First-principles data

Calculations on ordered Cd0.5Zn0.5Te in P-4m2, No. 115 (uniaxial [110] strain of +3%, laterally clamped) with DFT-LDA yield a calculated minimum direct energy gap of 0.421 eV.
Calculations on CdTiO3 in Pnma with r2SCAN meta-GGA yield a calculated minimum direct energy gap of 2.607 eV. In experiments on it, the band gap is 2.8 eV (powder, diffuse reflectance).
Calculations on ZnSnP14 in Pnma, No. 62 with HSE06 hybrid DFT yield a calculated minimum direct energy gap of 1.903 eV. In experiments on it, the band gap is 1.6 eV.
Calculations on CaV2O6 in C2/m (-0.5% uniaxial strain along [010]) with HSE06 hybrid DFT yield a calculated minimum direct energy gap of 4.640 eV, a strain energy E_s of 0.205 meV/atom and an axial stress under uniaxial loading (tensile positive) of -0.759 GPa.
With r²SCAN+rVV10, we obtain for CrNiF6 in R-3, No. 148 ((0001) plane strained biaxially by -3%) a calculated minimum direct energy gap of 0.478 eV.
Calculations on KNaTl2Cl8 in I-4, No. 82 (ε_[100] = -2%, uniaxial) with r2SCAN meta-GGA yield a calculated minimum direct energy gap of 2.560 eV.
With SCAN+rVV10, we obtain for Hg2Cd3SSe4 in R3m, No. 160 (same cell size and shape as Hg2Zn3SSe4) (remark: doubtful: the gap is so narrow that the bands may be crossed or inverted) a calculated minimum direct energy gap of 0.055 eV.
With SCAN, we obtain for BaAl2ZrO6 in R32, No. 155 a calculated minimum direct energy gap of 3.614 eV.
Calculations on HgGa4As4S in R3m, No. 160 ((10-10) plane strained biaxially by -2.4%) with HSE06 hybrid DFT yield a calculated minimum direct energy gap of 1.283 eV, a strain energy E_s of 13.13 meV/atom and a half-trace of the in-plane stress tensor (compression negative) of -3.816 GPa.
Calculations on Ga4B3As7 in R3 with DFT-LDA yield a calculated minimum direct energy gap of 1.611 eV.
Calculations on Ag5F4Cl in I4/m, No. 87 with HSE06 hybrid DFT yield a calculated minimum direct energy gap of 1.974 eV.
With HSE06+D3(BJ), we obtain for MgZn5O6 in C222, No. 21 a calculated minimum direct energy gap of 2.799 eV.
With DD-RSH-CAM, we obtain for Al4Ti3O12 in R-3 a calculated minimum direct energy gap of 5.718 eV.
Calculations on C11H13ClN2O in P-1 (+1% uniaxial strain along [100]) with r²SCAN+D3(BJ) yield a calculated minimum direct energy gap of 3.335 eV.
With r2SCAN meta-GGA, we obtain for AgAuAl2S4 in P222_1, No. 17 (same cell size and shape as AgAuGa2S4) a calculated minimum direct energy gap of 1.743 eV.
Calculations on AgIn3As2S2 in P-4m2 with TPSSh yield a calculated minimum direct energy gap of 0.555 eV.
With HSE06 hybrid DFT, we obtain for Sr2MgH6 in P-3m1 a calculated minimum direct energy gap of 4.160 eV.
Calculations on MgCd2Cl6 in C2/m, No. 12 (same cell size and shape as MgZn2Cl6) with GW (G₀W₀@PBE) yield a calculated minimum direct energy gap of 6.051 eV.
Calculations on Au2HgGeS4 in Pmn2_1, No. 31 with HSE06 hybrid DFT yield a calculated minimum direct energy gap of 1.907 eV.
With HSE06 hybrid DFT, we obtain for CsAgPtF6 in P312 (on the lattice of RbAgPtF6) a calculated minimum direct energy gap of 4.065 eV.
Calculations on tetragonal ZrO2 ([100], [001] shear strain component = +0.75%) with DSH yield a calculated minimum direct energy gap of 6.656 eV. In experiments on ZrO2 (tetragonal, P42/nmc), the smallest direct gap is 5.87 eV (film, nanostructure, 5 nm layers in Al2O3 nanolaminate, Al2O3 absorption subtracted, optical transmission and reflection).
Calculations on ramsdellite TiO2 (uniaxial [010] strain of +3%, laterally clamped) with DFT (PBEsol) yield a calculated minimum direct energy gap of 2.576 eV. Experiment gives unstrained TiO2 (anatase, I41/amd) a smallest direct gap of 3.98 eV (experiment quoted from earlier work).
With rev-vdW-DF2, we obtain for AuCl3 in P21/c (+1% biaxial strain in the (001) plane) a calculated minimum direct energy gap of 1.130 eV.
Calculations on Bi6O8S in R-3 (at 10 GPa) with r²SCAN0 yield a calculated minimum direct energy gap of 3.717 eV.